Simulation summary

LaSc3S4 [Pm-3m], -1.5% biaxial strain in the (001) plane | MACE-MPA-0 (machine-learned potential) | average volume per atom 19.7 Å³ per atom
tetragonal HfO2, under biaxial strain of -1.2% in the (100) plane | PET-MAD-S 1.6+D3(BJ) (machine-learned potential) | average volume per atom 10.9 Å³ per atom [experiment: unstrained HfO2 (P21/c): volume 11.53 Å³/atom (diffraction)]
MgSi4 [I4/m] | MACE-MPA-0 (machine-learned potential) | average volume per atom 15.8 Å³ per atom
HfTaNbCu [F-43m] | SevenNet-l3i5 (machine-learned potential) | average volume per atom 17.6 Å³ per atom
ordered Ga0.4Al0.6P [R3m], at 1 gigapascals | GFN1-xTB (tight binding) | average volume per atom 21.5 Å³ per atom
BeIn2SnAs2P2 [C2], at 2 gigapascals | hybrid DFT (HSE06) | average volume per atom 23.2 Å³ per atom
ZnPbPAs [R3m] | DFT (LDA) | average volume per atom 23.7 Å³ per atom
IrRh3 [Pmmm] | DFT (PBEsol) | average volume per atom 13.6 Å³ per atom
InGa2BAs4 [R3m] | hybrid DFT (HSE06) | average volume per atom 21.9 Å³ per atom
LaTlS2 [R-3m] | DFT (PBEsol) | average volume per atom 28.0 Å³ per atom
Sb4Se4BrCl3 [P3m1] | r2SCAN+D3(BJ) | average volume per atom 28.6 Å³ per atom
Ta2Mo [C2/m] | EAM (force field) | average volume per atom 17.1 Å³ per atom